Calculations on the (110) surface of HfSiO4 (I41/amd) (9.3 Å film) with PBE0@PBE yield a theoretical lowest direct bandgap of 7.060 eV. Calculations on the (110) facet of Mg2CdZnO4 (P4mm) (11.0 Å film) with DFT (PBEsol) yield a theoretical lowest direct bandgap of 1.809 eV. With DFT (PBEsol), we obtain for CsBSe3 (P21/c) a theoretical lowest direct bandgap of 1.713 eV. Calculations on the (010) facet of Cu2ClBr (Pmc2_1) (6.6 Å film) with DFT-LDA yield a theoretical lowest direct bandgap of 1.359 eV. With HSE06@PBE, we obtain for InGaAlN3 (Cm) a theoretical lowest direct bandgap of 2.489 eV. Calculations on the (0001) facet of quartz (silica) (P3_221) (11.0 Å film) with PBEsol+D3(BJ) yield a theoretical lowest direct bandgap of 3.697 eV. Experiment gives bulk SiO2 (P42/mnm) an optical gap of 8.75 eV (single crystal, 290 K, optical absorption threshold). Calculations on a sheet of α-GeSe (Pnma) (4 layers) with HSE06@PBE yield a theoretical lowest direct bandgap of 1.335 eV. Measurements on GeSe (Pnma) find a smallest direct gap of 1.52 eV (nanostructure, 4 layers, diffuse reflectance). Calculations on Mg3Zn2O5 (Immm) with PBEsol+D3(BJ) yield a theoretical lowest direct bandgap of 2.349 eV. Calculations on a free-standing 2D crystal of WMoSe2Te2 (Pm) (1 layer) with hybrid DFT (HSE06) yield a theoretical lowest direct bandgap of 1.791 eV. Calculations on a free-standing 2D crystal of gallium(II) sulfide (R-3m) (2 layers) with hybrid DFT (HSE06) yield a theoretical lowest direct bandgap of 3.067 eV. Experimentally, GaS (3-layer polytype, R-3m) has a band gap of 2.55 eV (film, room-temperature photoluminescence). Calculations on GeSiO4 (Cmmm) with WC yield a theoretical lowest direct bandgap of 2.928 eV. Calculations on 2H-silver cobalt oxide with HSEsol yield a theoretical lowest direct bandgap of 2.923 eV.